- wurtzite SiGe (P63mc): HSE06@PBE computed energy gap 0.94 eV; vs measured: Si0.5Ge0.5 (alloy, amorphous): optical gap 1.45 eV (film, hydrogenated a-Si,Ge:H, about 50 at.% Ge, glow discharge, Tauc plot)
- alpha-quartz SiO2 (P3221): DFT-LDA computed energy gap 5.60 eV; vs measured: band gap 9.0 eV (quartz, approximate)
- hexagonal AlBNP (#187), +4.5% shear strain between [1-100] and [11-20]: r2SCAN meta-GGA computed energy gap 0.76 eV
- B5P3Sb2 (R3m), on the lattice of B5P3As2: GGA-PBEsol computed energy gap 0.00 eV
- wurtzite CdTe (#186): HSE06 hybrid DFT computed energy gap 1.22 eV; vs measured: CdTe (P63mc): band gap 1.47 eV (film, UV-Vis absorption)
- monoclinic Na₄GeO₃ (#9): PBEsol0 computed energy gap 3.48 eV
- orthorhombic TiSiO₄ (#65), +2% uniaxial strain along [001], other dimensions held: PBE0 computed energy gap 3.34 eV
- cubic Mg₇Zr (#225): GGA-PBE computed energy gap 0.00 eV
- rhombohedral Bi₂FeAlO₆ (#146), +2% uniaxial strain along [0001]: SCAN computed energy gap 1.86 eV
- monoclinic Sr₂HfZrN₄ (#12): vdW-DF-C09 computed energy gap 0.15 eV
- orthorhombic GeSi₃O₈ (#65): GGA-PBE computed energy gap 3.57 eV
- monoclinic GaAl₅P₆ (#8): r2SCAN meta-GGA computed energy gap 1.91 eV